{"compound": "monoclinic KCoSn3O8", "space_group": "Cm, No. 8", "method": "PBE+U", "volume [Å³ per atom]": 13.2}
{"compound": "cubic Ni2GeO4 (nickel germanate)", "space_group": "Fd-3m, No. 227", "system": "(001) plane strained biaxially by -0.75%", "method": "PBEsol0", "net magnetic moment [μB per atom]": 0.57}
{"compound": "monoclinic WHf5Cr2N8", "space_group": "Cm, No. 8", "method": "PBEsol", "remark": "not the ground state", "density [g/cm³]": 12.53, "mean distance to the nearest neighbour [Å]": 2.161, "lattice constant a [Å]": 10.22, "lattice constant b [Å]": 6.003, "lattice constant c [Å]": 5.581, "β of the conventional cell [°]": 90.29}
{"compound": "TiV2NbO8", "space_group": "C2/m", "method": "SCAN", "net magnetic moment [μB per atom]": 0.25}
{"compound": "Na2AgCuO4", "space_group": "Amm2", "system": "+0.5% biaxial strain in the (100) plane", "method": "PBE", "energy relative to the unstrained cell [meV/atom]": 0.083, "mean in-plane stress, positive in tension [GPa]": 0.426}
{"compound": "rhombohedral Pb2SnHfO6", "space_group": "R3m, No. 160", "method": "PBEsol", "formation energy [eV per atom]": -2.03}
{"compound": "1T-ferrous chloride", "space_group": "P-3m1, No. 164", "system": "C2/m starting geometry", "lab value": "FeCl2 (hexagonal, R-3m): density 3.16 g/cm³ (298 K)", "method": "rev-vdW-DF2", "density [g/cm³]": 3.464, "mean distance to the nearest neighbour [Å]": 2.449, "lattice constant a [Å]": 3.473, "lattice constant c [Å]": 5.818, "shortest distance from Fe to another atom [Å]": 2.449}
{"compound": "orthorhombic Sn2GeSiO8", "space_group": "Pmmm, No. 47", "system": "+1.6% [100] uniaxial strain, lateral dimensions fixed", "method": "MACE-MPA-0 (machine-learned potential)", "energy relative to the unstrained cell [meV/atom]": 3.413, "uniaxial stress, positive in tension [GPa]": 6.207}
{"compound": "orthorhombic W3Ta3PtAg", "space_group": "Pmmm, No. 47", "method": "PBEsol", "volume [Å³ per atom]": 16.3}
{"compound": "In2TeSe", "space_group": "Cm", "method": "PBE+D3(BJ)", "remark": "doubtful: the gap is so narrow that the bands may be inverted", "hole mass (harmonic mean over directions) [m_e]": 0.086}
{"compound": "trigonal TaVN2", "space_group": "P3m1, No. 156", "method": "PBE", "computed band gap [eV]": 0.00}
{"compound": "monoclinic La2Si2O7 (lanthanum disilicate)", "space_group": "P21/m, No. 11", "system": "(001) plane strained biaxially by +1%", "method": "r2SCAN", "remark": "without LO-TO splitting", "highest zone-center phonon frequency [cm⁻¹]": 1016}
{"compound": "trigonal Ta4WN4Cl4", "space_group": "P3m1, No. 156", "method": "vdW-DF-cx", "volume [Å³ per atom]": 16.6}
{"compound": "trigonal CuAl5", "space_group": "P-3m1, No. 164", "method": "PBEsol", "density [g/cm³]": 3.592, "mean distance to the nearest neighbour [Å]": 2.696, "lattice constant a [Å]": 2.809, "lattice constant c [Å]": 26.86, "mean distance from the Cu site to its 12 nearest neighbours [Å]": 2.696}
{"compound": "monoclinic GeSiO4", "space_group": "C2, No. 5", "method": "PBE", "volume [Å³ per atom]": 16.0}
{"compound": "cubic HfSiO4 (hafnium silicate)", "space_group": "F-43m, No. 216", "system": "(111) plane strained biaxially by +2%", "method": "LDA", "remark": "doubtful", "hole mass (harmonic mean over directions) [m_e]": 1.887}
{"compound": "Cd7S6Se", "space_group": "R3m", "method": "rSCAN", "remark": "doubtful: it includes the strain energy of another functional's geometry", "formation energy [eV per atom]": -0.78}
{"compound": "trigonal Zn2SeTe", "space_group": "P3m1, No. 156", "method": "Stillinger-Weber (force field)", "volume [Å³ per atom]": 25.6}
{"compound": "tetragonal CdZn4Te5", "space_group": "I-4m2, No. 119", "method": "r2SCAN", "computed band gap [eV]": 1.44}
{"compound": "La2Ti2O7", "space_group": "Cmc21", "method": "PBE", "longest distance from La to its first shell of neighbours [Å]": 2.954}
{"compound": "monoclinic ZnIn4GeN6", "space_group": "Cm, No. 8", "method": "SevenNet-0 (machine-learned potential)", "shear modulus (Hill average) [GPa]": 53.68, "Young's modulus (Hill average) [GPa]": 141.0}
{"compound": "β-silicon nitride", "system": "P63/m starting geometry", "lab value": "bulk modulus 270 GPa (equation of state)", "method": "PBE", "bulk modulus [GPa]": 235}
{"compound": "MnPtNi6", "space_group": "Fm-3m", "method": "SevenNet-0 (machine-learned potential)", "remark": "without LO-TO splitting", "highest zone-center phonon frequency [cm⁻¹]": 276}
{"compound": "tetragonal CaZrO3 (calcium zirconate)", "space_group": "P4mm, No. 99", "method": "mBJ", "mean electron effective mass [electron masses]": 0.83}
{"compound": "CrNbTe4", "system": "sheet", "method": "HSE03", "net magnetic moment [μB per atom]": 0.47}
{"compound": "tetragonal Sc3GaN4", "space_group": "P4/mmm, No. 123", "method": "PBE+D3(BJ)-ATM", "shear modulus (Hill average) [GPa]": 149.2, "Young's modulus (Hill average) [GPa]": 360.5, "elastic constant C11 [GPa]": 418.1, "elastic constant C12 [GPa]": 72.37, "elastic constant C13 [GPa]": 124.2}
{"compound": "B2 YZn", "space_group": "Pm-3m", "method": "PBEsol+SOC", "density of states within about 0.2 eV of the Fermi level [states/eV per atom]": 1.140, "mean Fermi velocity [10⁵ m/s]": 2.897}
{"compound": "tetragonal Ag6InSn", "space_group": "P4/mmm, No. 123", "system": "(001) plane strained biaxially by -1.5%", "method": "LDA", "remark": "doubtful", "density of states within about 0.2 eV of the Fermi level [states/eV per atom]": 0.312, "energy relative to the unstrained cell [meV/atom]": 2.625}
{"compound": "monoclinic BiGa2N3", "space_group": "Cm, No. 8", "method": "PBEsol", "mean distance from the Bi site to its 4 nearest neighbours [Å]": 2.335}
{"compound": "cubic Pb2TiSnO6", "space_group": "Fm-3m, No. 225", "method": "PBE0", "computed band gap [eV]": 4.88}
{"compound": "hexagonal Ge3Hf3N8", "space_group": "P-6, No. 174", "system": "(0001) plane strained biaxially by +1%", "method": "PBEsol", "energy relative to the unstrained cell [meV/atom]": 2.199, "mean in-plane stress, positive in tension [GPa]": 2.629}
{"compound": "cubic Gd4IrSn", "space_group": "F-43m, No. 216", "method": "PBE+U", "lattice constant a [Å]": 13.88}